How well do first-principles methods describe UVN2 (Pnma)?

Volume: calculated: DFT-PBE 11.48 Å³/atom; DFT (r2SCAN) 11.52 Å³/atom | lab: 11.57 Å³/atom (diffraction)